Computed values

## scheelite zirconium germanate, -1.6% biaxial strain parallel to (100)
rigid-ion Morse (force field) results
minimum optical phonon frequency ω_min at the Γ point (imaginary modes negative): 172.8 1/cm

## barium aluminate (space group C2), ε_[001] = -3.6%, uniaxial
rigid-ion Morse (force field) results
remark: doubtful
strain-induced change in total energy: 1.236 meV atom⁻¹
uniaxial stress (tension positive): -1.353 GPa

## Li4CuPBrCl (space group Imm2)
optPBE-vdW results
average electron effective mass: 0.59 m0

## Zn3HfMg2 (space group P4/mmm)
HSE06 results
K0: 66 GPa

## PtAl2BaSi (space group I4mm)
PBEsol results
minimum optical phonon frequency ω_min at the Γ point (imaginary modes negative): 102.9 1/cm
ρph(300 K) in the ab plane: 20.36 μΩ-cm
ρc (phonon-limited, 300 K): 43.71 μΩ-cm
electron-phonon coupling constant λ: 0.453
electron mean free path (EMFP) at 300 K: 6.801 nm

## SnRh5 (space group Cmmm)
r2SCAN results
E_f: -0.16 eV/atom

## GaIn4PAs4 (space group Imm2)
PBEsol results
remark: without LO-TO splitting
highest phonon wavenumber at q = 0 (without LO–TO splitting): 311 1/cm

## AlAgF6 (space group R-3)
HSE06 results
volume: 12.6 A^3/atom

## RuNiCuAl3 (space group Amm2)
r2SCAN results
DOS near EF (about ±0.2 eV): 0.497 states/eV per atom
directionally averaged bare plasma frequency: 4.457 eV
ρ × λ (directional average): 11.11 10⁻¹⁶ Ω m²

## nickel monoaluminide (space group Pmmn)
PBEsol results
ρ: 5.833 g/cm³
mean nearest-neighbour distance: 2.441 Å
unit cell dimension a: 2.701 Å
unit-cell parameter b: 3.586 Å
c-axis length: 5.037 Å
mean Al-site bond distance (CN = 6): 2.467 Å
measured: NiAl (Pm-3m): density 5.86 g/cm³

## zircon scandium vanadate
r2SCAN results
volume: 11.8 A^3/atom
measured: volume 11.72 Å³/atom (diffraction)

## Cd2GeS4 (space group I-42m), using the Co2GeS4 cell parameters
HSE06 results
calculated smallest valence-to-conduction band gap at the same k-point: 2.834 eV

## Ge5S4Se (space group I4/mmm)
PBEsol results
volume: 19.5 A^3/atom

## hcp cobalt, ε_[1-100] = +2%, uniaxial
HSEsol results
calculated bandgap: 0.00 eV
measured: unstrained Co (P63/mmc): band gap 0 eV (a metal, no gap)

## rubidium silanide (space group P21/m)
SCAN+rVV10 results
calculated smallest valence-to-conduction band gap at the same k-point: 2.461 eV

## Mn2W (space group C2/m)
PBEsol results
remark: without LO-TO splitting
highest phonon wavenumber at q = 0 (without LO–TO splitting): 282 1/cm

## AlZr4C2As (space group P-6m2)
PET-OMAD-S (machine-learned potential) results
G_Hill: 83.08 GPa
E_VRH: 206.2 GPa
C11: 230.7 GPa
C12: 80.37 GPa
C13: 88.57 GPa
C33: 217.8 GPa

## Cd3PBrI2 (space group Pm), ε_[010] = +1.5%, uniaxial
HSE06 results
calculated bandgap: 2.14 eV

## Al2Sn2SeS3 (space group Fmm2)
TM results
E_f: -0.72 eV/atom

## Ti3Nb3C4N2 (space group P4mm)
PET-OMAD-S (machine-learned potential) results
minimum optical phonon frequency ω_min at the Γ point (imaginary modes negative): 102.8 1/cm

## Ga3PAs2 (space group Imm2)
r2SCAN results
remark: without LO-TO splitting
highest phonon wavenumber at q = 0 (without LO–TO splitting): 359 1/cm

## NaLaHfSnO6 (space group R3)
PBEsol results
remark: doubtful
c-axis length: 13.93 Å

## BeMg3Se2Te2 (space group R3m)
PBEsol results
reciprocal of the direction-averaged inverse hole effective mass: 0.470 m0
G_Hill: 17.28 GPa
E_VRH: 46.08 GPa
C11: 72.07 GPa
C12: 32.19 GPa

## lithium thiogallate (space group I-42d)
r2SCAN results
ρ: 2.926 g/cm³
mean nearest-neighbour distance: 2.319 Å
unit cell dimension a: 5.577 Å
c-axis length: 10.28 Å
mean Ga-site bond distance (CN = 4): 2.283 Å
measured: LiGaS2 (Pna21): density 2.94 g/cm³ (calculated X-ray density)